Task: estimate the MS2 result for hafnium tungsten molybdenum nitride (HfW<sub>2</sub>MoN<sub>4</sub>) (P-6m2, hexagonal) ([0001] axis strained uniaxially by +1.5%).
Answer: density of states within about 0.2 eV of the Fermi level 0.366 states/eV per atom

Q: What does WC give for Ga1 Ge2 Sb1 Te5 (P3m1, trigonal) ((0001) biaxial strain, ε = +1.5%) (remark: doubtful)?
A: The density of states within about 0.2 eV of the Fermi level is 0.239 states/eV per atom.

Q: What does DFT-PBE give for strontium cadmium sulfide (SrCd<sub>2</sub>S<sub>3</sub>) (Cmmm, orthorhombic)?
A: The density of states within about 0.2 eV of the Fermi level is 0.132 states/eV per atom.

Q: What does DFT-PBEsol give for O8 Si3 Ti1 (P3m1, trigonal) (remark: doubtful)?
A: The mean electron mass is 4.38 m_e.

Task: estimate the PET-OMAD-S (machine-learned potential) result for ordered Sn<sub>0.25</sub>Si<sub>0.25</sub>Ge<sub>0.5</sub> (P-4m2, tetragonal).
Answer: volume 25 Å³/atom

Q: What does DFT-PBEsol give for rutile HfO<sub>2</sub>?
A: The mean electron mass is 0.72 m_e.

Q: What does DFT-PBE give for As2 In5 P1 Sb2 (R3m, rhombohedral)?
A: The volume is 32 Å³/atom.

Q: What does DFT-PBEsol give for scandium indium aluminum nitride (Sc<sub>2</sub>InAlN<sub>4</sub>) (R-3m, rhombohedral) ((0001) biaxial strain, ε = -1.2%)?
A: The strain normal to the (0001) plane is 0.587 %.

Task: estimate the DFT-PBE result for ordered AlAs<sub>0.5</sub>Sb<sub>0.5</sub> (Pmn2<sub>1</sub>, orthorhombic).
Answer: hole mass (harmonic mean over directions) 0.336 m_e

Task: estimate the DFT-PBE result for gallium fluoride (GaF<sub>3</sub>) (R-3c, rhombohedral) (remark: without LO-TO splitting).
Answer: top optical phonon 622 cm-1

Task: estimate the PBE+SOC result for B2 RuSi (remark: doubtful: the k-mesh, or the interpolation on it, may be too coarse).
Answer: density of states within about 0.2 eV of the Fermi level 0.137 states/eV per atom

Task: estimate the DFT (r2SCAN) result for C3 Hf2 N3 Ti4 (Cm, monoclinic).
Answer: density of states within about 0.4 eV of the Fermi level 0.298 states/eV per atom

Task: estimate the DFT-PBE result for a freestanding sheet of bismuth chloride (BiCl<sub>3</sub>) (uniaxially strained in-plane by +0.8%, normal to a shortest lattice vector).
Answer: ionization energy 7.8 eV

Task: estimate the DFT-PBEsol result for C1 Ge1 Si2 (P3m1, trigonal) ((0001) biaxial strain, ε = +1%).
Answer: volume 15 Å³/atom

Task: estimate the DFT-PBEsol result for rock-salt CuCl.
Answer: volume 16 Å³/atom
In the lab, CuCl (P63mc) shows a volume of 21.25 Å³/atom (diffraction).

Task: estimate the PBE+D3(BJ) result for AlB2N3 (Amm2) (at 1 GPa).
Answer: volume 11 Å³/atom

Q: What does PET-MAD-S 1.6 (machine-learned potential) give for Ag2 H1 N1 (R3m, rhombohedral)?
A: The volume is 13 Å³/atom.

Task: estimate the DFT-PBE result for intermetallic NaPt<sub>2</sub> (Fd-3m, cubic) (in the unit cell of CaPt<sub>2</sub>) (remark: without LO-TO splitting).
Answer: top optical phonon 203 cm-1

Task: estimate the DFT-PBEsol result for indium gallium aluminum oxide (In<sub>2</sub>GaAlO<sub>6</sub>) (R3, rhombohedral) (under +1.5% shear between [11-20] and [1-100]).
Answer: mean distance to the nearest neighbour 1.961 Å, shortest distance from Ga to its first shell of neighbours 1.947 Å and longest distance from Ga to its first shell of neighbours 2.082 Å

Task: estimate the rev-vdW-DF2 result for TiGeO4 (P21/c) (-3% uniaxial strain along [100]).
Answer: energy relative to the unstrained cell 5.756 meV/atom and uniaxial stress, positive in tension -6.071 GPa

Task: estimate the DFT-PBEsol result for intermetallic SrPb<sub>3</sub> (Pm-3m, cubic) ((001) biaxial strain, ε = -1%).
Answer: calculated band gap 0.0 eV
Experiment gives unstrained SrPb3 (Pm-3m) a band gap of 0 eV (a metal, no gap).

Task: estimate the PET-OMat-S (machine-learned potential) result for Mn3Co4 (R-3m) (-3% biaxial strain in the (0001) plane).
Answer: energy relative to the unstrained cell 40.87 meV/atom and mean in-plane stress, positive in tension -23.93 GPa

Q: What does MEAM (force field) give for Mn2FeNi (P4/mmm) (+1.5% biaxial strain in the (100) plane, other dimensions held)?
A: The energy relative to the unstrained cell is 5.401 meV/atom and the mean in-plane stress, positive in tension is 4.640 GPa.

Q: What does DFT-PBE give for cesium gold aluminum iodide (Cs<sub>2</sub>AuAlI<sub>6</sub>) (P4/mmm, tetragonal)?
A: The density is 5.093 g/cm³, the mean distance to the nearest neighbour is 3.087 Å, the lattice constant a is 5.800 Å, the lattice constant c is 12.13 Å and the mean distance from the Au site to its 6 nearest neighbours is 3.049 Å.